DFT-LDA run on orthorhombic Pb3S4Sn (space group Amm2), biaxial ε_∥ = +1.6%, (001) plane finished: calculated smallest direct gap = 0.752 eV
HSE06 hybrid DFT run on tetragonal Cu2HgIr (space group P4/mmm), lattice parameters set to Cu2IrZn values finished: calculated band gap = 0.0 eV
DFT (PBEsol) run on monoclinic Cu2NiPt (space group C2/m) finished: density of states within about 0.4 eV of the Fermi level = 0.909 states/eV per atom, spin polarisation near the Fermi level = -12.15 %, highest zone-centre vibration of the computed cell = 282.1 cm⁻¹, largest spin moment on one atom = 0.169 μB
SevenNet-0 (machine-learned potential) run on MgYScAl (space group F-43m) finished: energy of formation = -0.3 eV per atom
evGW@r2SCAN run on tetragonal Ga4GeP2Se (space group I-42m) finished: calculated band gap = 1.7 eV
DFT (PBEsol) run on beta-O3Te, biaxial ε_∥ = -3%, (0001) plane (remark: doubtful: two programs disagree under PBEsol) finished: volume = 11 Å³ per atom [measured: unstrained O3Te (R-3c): volume = 11.27 Å³/atom (diffraction)]
r2SCAN meta-GGA run on rhombohedral BiCa2O6Sc (space group R3) finished: volume = 13 Å³ per atom
r2SCAN meta-GGA run on trigonal CsH6InRu (space group P312) finished: elastic constant C33 = 59.83 GPa, elastic constant C44 = 0.74 GPa, Poisson's ratio (Hill average) = 0.394